DFT results

Crystal & Symmetry & Theory & Remark & Volume [Å³ per atom] & experimental value \\
\hline
D019 WIr₃ & - & DFT-r2SCAN & - & 14.4 & volume 14.35 Å³/atom (diffraction) \\
CsNa₄LiBi₂ & P3m1, No. 156 & DFT-HSE06 & - & 35.7 & - \\
Sr₈Sn₆SiGe & Fmm2, No. 42 & DFT-PBEsol & - & 32.1 & - \\
Mo₃N₂ & R-3m, No. 166 & r²SCAN+rVV10 & - & 11.1 & - \\
InGa2Sc3N6 & Amm2 & DFT-r2SCAN & - & 12.9 & - \\
hexagonal LaCl₃ & - & DFT-HSE06 & - & 26.9 & - \\
Y₂Sc₄InGaC₂ & I4/mmm, No. 139 & vdW-DF2 & - & 21.0 & - \\
KCdBi & P4/nmm & DFT-PBEsol & - & 33.0 & - \\
CaMg₂ZnN & P4/mmm, No. 123 & DFT-PBEsol & - & 17.7 & - \\
CaSnZnCdO4 & Pm & DFT-r2SCAN & - & 16.4 & - \\
RuWNiCuAl₄ & Fmm2, No. 42 & DFT-PBEsol & - & 13.3 & - \\
Ti6Nb3Fe2Co & Cmmm & PET-OMat-S (machine-learned potential) & - & 15.4 & - \\
AgAuCdO₄ & P-1, No. 2 & MACE-MPA-0 (machine-learned potential) & - & 13.2 & - \\
Li₃Hg₂In₃SeS₇ & P1, No. 1 & HISS & - & 23.6 & - \\
InGa5Te3Se3 & Cm & r²SCAN+D3(BJ) & - & 28.6 & - \\
Ta₅W₄Cu & P4/mmm, No. 123 & r²SCAN+SOC & - & 16.5 & - \\
FeCo₃Ga₄ & P4/mmm, No. 123 & DFT-r2SCAN & doubtful & 12.0 & - \\
CsLaTe₂ & R3m, No. 160 & DFT-PBEsol & - & 41.8 & - \\
Ga₃AlN₃As & Pm, No. 6 & DFT (LDA) & - & 13.4 & - \\
HfSeH₂ & R3m, No. 160 & DFT-r2SCAN & - & 12.0 & - \\
Pb₄CdS₅ & Immm, No. 71 & DFT-r2SCAN & - & 25.4 & - \\
TaSn₂ & I4/mcm, No. 140 & PET-OMat-S (machine-learned potential) & - & 22.9 & TaSn2 (Fddd): volume 22.04 Å³/atom (diffraction) \\
Ga₇BIn₄P₈As₄ & Fmm2, No. 42 & DFT-r2SCAN & - & 21.9 & - \\
Lu₃InO₆ & R-3, No. 148 & MACE-MPA-0 (machine-learned potential) & - & 13.9 & - \\
InAl₂N₃ & Cc, No. 9 & DFT-PBEsol & - & 11.9 & - \\
Ba2HfO4 & I4/mmm & DFT-PBEsol & doubtful: two programs disagree under PBEsol & 16.6 & - \\
Pd4Cu3Ga2 & P-3m1 & DFT-r2SCAN & - & 13.5 & - \\
Ag₅Cu & Cm, No. 8 & PET-MAD-S 1.6 (machine-learned potential) & - & 16.5 & - \\
Y₂Ni₈InSnAl₄ & C2/m, No. 12 & PET-OMat-S (machine-learned potential) & - & 15.7 & - \\
GaAl₃P₂As₂ & P3m1, No. 156 & DFT-r2SCAN & - & 21.6 & - \\
MgCu₅ & C2/m, No. 12 & DFT-r2SCAN & - & 12.4 & - \\
SiGeC2 & P-4m2 & GFN1-xTB (tight binding) & - & 11.8 & - \\